{"compound": "half-Heusler HfPdSn", "method": "revPBE", "mean atomic volume [Å^3/atom]": 22, "measured": "volume = 20.83 Å³/atom (diffraction)"}
{"compound": "GeTe", "space_group": "P63mc, hexagonal", "method": "LDA", "mean atomic volume [Å^3/atom]": 32, "measured": "GeTe (Fm-3m): volume = 27.27 Å³/atom (diffraction)"}
{"compound": "delta′-Ti2N", "method": "AM05", "mean atomic volume [Å^3/atom]": 12, "measured": "volume = 12.58 Å³/atom (diffraction)"}
{"compound": "ordered Ge0.5Si0.5O2", "space_group": "Pc, monoclinic", "system": "+1.5% uniaxial strain along [010]", "method": "PBEsol", "mean atomic volume [Å^3/atom]": 15}
{"compound": "ordered Si0.5Sn0.5", "space_group": "I-4m2, tetragonal", "method": "GFN1-xTB (tight binding)", "mean atomic volume [Å^3/atom]": 19}
{"compound": "B3N2P", "space_group": "Cm, monoclinic", "method": "GFN1-xTB (tight binding)", "mean atomic volume [Å^3/atom]": 8}
{"compound": "Sr2PbNbO6", "space_group": "Fm-3m", "method": "r2SCAN", "mean atomic volume [Å^3/atom]": 15}
{"compound": "Pb6OTe5", "space_group": "C2/m, monoclinic", "system": "-2.4% biaxial strain in the (001) plane", "method": "GFN1-xTB (tight binding)", "mean atomic volume [Å^3/atom]": 26}
{"compound": "Al2PSb", "space_group": "P3m1", "system": "-2% uniaxial strain along [11-20]", "method": "PBEsol", "mean atomic volume [Å^3/atom]": 24}
{"compound": "AgCuCl2", "space_group": "R3m", "system": "at 6 GPa", "method": "AM05", "mean atomic volume [Å^3/atom]": 19}
{"compound": "GaAlNAs", "space_group": "P3m1, trigonal", "system": "-0.8% biaxial strain in the (0001) plane", "method": "PET-MAD-S 1.6 (machine-learned potential)", "mean atomic volume [Å^3/atom]": 16}
{"compound": "half-Heusler GdPtBi", "method": "r2SCAN", "mean atomic volume [Å^3/atom]": 26}
{"compound": "AgAl intermetallic", "space_group": "R-3m, rhombohedral", "system": "-1% uniaxial strain along [1-100]", "method": "PBEsol", "mean atomic volume [Å^3/atom]": 16}
{"compound": "Sb2S3", "space_group": "R-3m, rhombohedral", "system": "-1% biaxial strain in the (0001) plane", "method": "PET-OMAD-S+D3(BJ) (machine-learned potential)", "mean atomic volume [Å^3/atom]": 22, "measured": "unstrained Sb2S3 (Pnma): volume = 24.38 Å³/atom (293 K, diffraction)"}
{"compound": "In2GaTe2Se", "space_group": "Immm, orthorhombic", "system": "-3% uniaxial strain along [010]", "method": "PBEsol", "mean atomic volume [Å^3/atom]": 26}
{"compound": "YSc4N5 (yttrium scandium nitride)", "space_group": "I4/m, tetragonal", "method": "PBEsol", "mean atomic volume [Å^3/atom]": 12}
{"compound": "YScO3", "space_group": "P63/mmc", "system": "-0.8% uniaxial strain along [1-100]", "method": "MACE-MPA-0 (machine-learned potential)", "mean atomic volume [Å^3/atom]": 14}
{"compound": "HfZrSe4", "space_group": "P21/m", "method": "PBEsol", "mean atomic volume [Å^3/atom]": 22}
{"compound": "Al8P7Sb", "space_group": "R3m", "method": "MACE-MPA-0 (machine-learned potential)", "mean atomic volume [Å^3/atom]": 22}
{"compound": "InBN2", "space_group": "P3m1, trigonal", "method": "PBEsol", "mean atomic volume [Å^3/atom]": 10}
{"compound": "ordered Ta0.5Nb0.5W", "space_group": "F-43m, cubic", "system": "at 6 GPa", "method": "r2SCAN", "mean atomic volume [Å^3/atom]": 16}
{"compound": "IrNiSi", "space_group": "Amm2", "method": "PBEsol", "mean atomic volume [Å^3/atom]": 13}
{"compound": "GeScGaTe4", "space_group": "I-4m2", "method": "PBE", "mean atomic volume [Å^3/atom]": 29}
{"compound": "rock-salt CdSe", "system": "started as rocksalt", "method": "r²SCAN+D4", "mean atomic volume [Å^3/atom]": 23, "measured": "CdSe (P63mc): volume = 28.05 Å³/atom (diffraction)"}